TiHf2O6 (C222) by SevenNet-l3i5 (machine-learned potential) → bulk modulus 69 GPa
AlGa2N3 (Imm2, No. 44), at 8 GPa by PBEsol → bulk modulus 226 GPa
ordered GeS0.5Se0.5 (R-3m, No. 166) by LDA → bulk modulus 73 GPa
Zn2PCl (P3m1, No. 156) by PET-OMat-S (machine-learned potential) → bulk modulus 23 GPa
Ti4InAl3 (Cmmm) by PET-OMAD-S (machine-learned potential) → bulk modulus 109 GPa
CsKBrI (P4mm) by PBEsol → bulk modulus 10 GPa
CrMn2GaN (P42/mmc, No. 131) by SevenNet-l3i5 (machine-learned potential) → bulk modulus 231 GPa
ordered Mg0.5Zn0.5O (P3m1, No. 156) by PBE+D3(BJ) → bulk modulus 130 GPa
B4N3P (P-6m2, No. 187) by GFN1-xTB (tight binding) (remark: doubtful: it relaxed to a cell whose proportions differ from the given one's by over 8%) → bulk modulus 116 GPa
fcc lead by LDA → bulk modulus 48 GPa [measured: bulk modulus 41 GPa (approximate)]
K2PtF4 (Fmmm, No. 69) by PET-OMat-S (machine-learned potential) → bulk modulus 39 GPa
ordered TiVSi1.5Ge0.5 (Pm, No. 6) by MACE-MPA-0 (machine-learned potential) → bulk modulus 143 GPa
PtSn2 (Fm-3m), on the lattice of PtGa2 by PBEsol → bulk modulus 346 GPa
A-type scandium oxide by PBEsol → bulk modulus 182 GPa [measured: Sc2O3 (Ia-3): bulk modulus 189 GPa (powder, equation of state)]
zinc blende indium phosphide (F-43m, No. 216) by PBE → bulk modulus 59 GPa [measured: bulk modulus 72.5 GPa]
Fe3Ge2 (P-6m2) by r²SCAN (remark: doubtful) → bulk modulus 138 GPa
ordered Zn0.5Hg0.5S0.5Te0.5 (P4/mmm, No. 123) by MACE-MPA-0 (machine-learned potential) → bulk modulus 55 GPa
ordered In0.5Al0.5Bi (Amm2, No. 38) by r²SCAN → bulk modulus 42 GPa
CrNiP2 (P-3m1, No. 164) by PET-OMat-S (machine-learned potential) → bulk modulus 160 GPa
zinc blende aluminum antimonide, on the lattice of GaSb by PBEsol → bulk modulus 59 GPa [measured: unstrained AlSb (zincblende, F-43m): bulk modulus 58 GPa]
Ta2MoN3 (P3, No. 143) by MACE-MPA-0 (machine-learned potential) → bulk modulus 246 GPa
Pt2Pd2GeSi3 (Pm) by PET-OMAD-S (machine-learned potential) → bulk modulus 164 GPa
CuAu-I ordered InGaAs2 (P-4m2) by PBE → bulk modulus 55 GPa
α-iron, started as bcc by PBE → bulk modulus 190 GPa [measured: bulk modulus 168.1 GPa (300 K, Vinet fit to the X-ray compression data of Dewaele et al.)]
ordered AlAs0.5P0.5 (P-4m2, No. 115) by PBE → bulk modulus 75 GPa
ordered CdSe0.5Te0.5 (R3m, No. 160) by SevenNet-0 (machine-learned potential) → bulk modulus 36 GPa
RuP2 (Pnnm), on the lattice of RuAs2 by PBEsol → bulk modulus 93 GPa
ordered InP0.5Sb0.5 (P-4m2, No. 115) by r²SCAN → bulk modulus 53 GPa
ordered MgSn0.5Si0.25Ge0.25O3 (R3, No. 146) by rigid-ion Morse (force field) → bulk modulus 206 GPa
Mg5Ge3H (I4/mcm, No. 140) by PET-OMAD-S (machine-learned potential) → bulk modulus 57 GPa
fcc platinum by MEAM (force field) → bulk modulus 289 GPa [measured: bulk modulus 276.4 GPa (300 K)]
HfGeSi (C2/c, No. 15) by PET-OMat-S (machine-learned potential) → bulk modulus 124 GPa